First-principles data

Compound  Symmetry  System  Functional  Remark  Result  expt.
MoRu3  Imm2, no. 44  uniaxial [001] strain of -0.75%  DFT (PBEsol)  -  lattice parameter a 2.725 Å; lattice constant b 8.620 Å; c 4.670 Å; mass per unit volume 12.09 g/cm3; mean nearest-neighbour distance 2.646 Å; shortest Ru nearest-neighbour distance 2.643 Å  -
CoFe  Pm-3m, no. 221  -  DFT (PBEsol)  doubtful  lattice parameter a 2.733 Å; mass per unit volume 9.333 g/cm3; mean nearest-neighbour distance 2.367 Å  a = 2.855 Å (CsCl type (B2)), density 8.2 g/cm³ (wairauite)
Ru2RhNiAl4  R-3m, no. 166  uniaxial [0001] strain of -2%  DFT (PBE)  -  lattice parameter a 4.226 Å; c 20.18 Å; mass per unit volume 7.529 g/cm3; mean nearest-neighbour distance 2.497 Å; shortest Rh nearest-neighbour distance 2.525 Å; longest Rh bond length in the first coordination shell 2.586 Å  -
CuAlTi2O6  R3  -0.75% biaxial strain in the (0001) plane  r2SCAN meta-GGA  -  lattice parameter a 4.977 Å; c 13.55 Å; mass per unit volume 4.838 g/cm3; mean nearest-neighbour distance 1.892 Å; shortest Al nearest-neighbour distance 1.886 Å; longest Al bond length in the first coordination shell 1.963 Å  -
Ti3VSi8  C222  -  DFT (PBEsol)  -  lattice parameter a 8.120 Å; lattice constant b 8.455 Å; c 4.717 Å; mass per unit volume 4.299 g/cm3; mean nearest-neighbour distance 2.498 Å  -
high quartz (silica)  -  -  DFT (PBEsol)  -  lattice parameter a 5.083 Å; c 5.563 Å; mass per unit volume 2.404 g/cm3; mean nearest-neighbour distance 1.617 Å  a = 5.01, c = 5.446 Å (β-quartz), density 2.53 g/cm³ (β-quartz, high-temperature form)
KCoSiO4  Cc, no. 9  -  PBE+U  -  lattice parameter a 5.338 Å; lattice constant b 9.156 Å; c 8.918 Å; cell angle beta (conventional cell) 91.40 degrees  -
ramsdellite manganese dioxide  Pnma, no. 62  (001)-plane biaxial strain: +1.5%  DFT (PBE)  -  lattice parameter a 9.431 Å; lattice constant b 2.913 Å; c 4.504 Å; mass per unit volume 4.666 g/cm3; mean nearest-neighbour distance 1.899 Å; shortest O nearest-neighbour distance 1.890 Å  MnO2 (Pnma): a = 9.323, b = 2.848, c = 4.453 Å (diffraction, on the paper's own axes); unstrained MnO2 (ramsdellite, Pnma): density 4.84 g/cm³ (calculated from X-ray cell)
SbTaO4  Cmmm, no. 65  -  DFT (PBEsol)  -  lattice parameter a 7.049 Å; lattice constant b 7.186 Å; c 3.178 Å; mass per unit volume 7.567 g/cm3; mean nearest-neighbour distance 2.030 Å  SbTaO4 (stibiotantalite, Pna21): density 7.53 g/cm³ (calculated from X-ray cell)
ordered Ba0.5Ca0.5TiO3  Imm2, no. 44  (001)-plane biaxial strain: +1%  DFT (PBEsol)  -  lattice parameter a 5.615 Å; lattice constant b 7.880 Å; c 5.609 Å; mass per unit volume 4.939 g/cm3; mean nearest-neighbour distance 2.024 Å; shortest O nearest-neighbour distance 1.864 Å  -
ordered W0.75Mo0.25Se2  Pmm2, no. 25  uniaxial [010] strain of +2.4%  PBE+D3(BJ)  -  lattice parameter a 3.275 Å; lattice constant b 13.08 Å; c 5.674 Å; mass per unit volume 8.739 g/cm3; mean nearest-neighbour distance 2.533 Å; shortest W nearest-neighbour distance 2.530 Å  -
NiCu5  P4/mmm, no. 123  -  DFT (PBEsol)  -  lattice parameter a 2.505 Å; c 10.61 Å; mass per unit volume 9.391 g/cm3; mean nearest-neighbour distance 2.488 Å  -
TiNiGeSi  Pm, no. 6  uniaxial [100] strain of +2%  DFT (PBEsol)  -  lattice parameter a 6.063 Å; lattice constant b 2.872 Å; c 6.446 Å; mass per unit volume 6.136 g/cm3; mean nearest-neighbour distance 2.427 Å; shortest Si nearest-neighbour distance 2.347 Å  -
ordered Sn0.5Ge0.5Se0.5Te0.5  Pmn21, no. 31  uniaxial [100] strain of -0.75%  rev-vdW-DF2  -  lattice parameter a 4.123 Å; lattice constant b 11.42 Å; c 4.741 Å; mass per unit volume 5.920 g/cm3; mean nearest-neighbour distance 2.774 Å; shortest Sn nearest-neighbour distance 2.958 Å  -
alpha-scandium  -  at a pressure of 3 GPa  DFT (PBEsol)  -  lattice parameter a 3.227 Å; c 4.994 Å; mass per unit volume 3.315 g/cm3; mean nearest-neighbour distance 3.116 Å; shortest Sc nearest-neighbour distance 3.116 Å; longest Sc bond length in the first coordination shell 3.227 Å  Sc (hexagonal, P63/mmc) at ambient pressure: density 2.99 g/cm³ (298 K); Sc (α, P63/mmc) at ambient pressure: a = 3.309, c = 5.268 Å (298 K)
sodium yttrium bromide  Fm-3m, no. 225  at a pressure of 2 GPa  r2SCAN meta-GGA  -  lattice parameter a 10.82 Å; mass per unit volume 3.340 g/cm3; mean nearest-neighbour distance 2.924 Å; shortest Y nearest-neighbour distance 2.714 Å; longest Y bond length in the first coordination shell 2.714 Å; volume change -8.083 %  -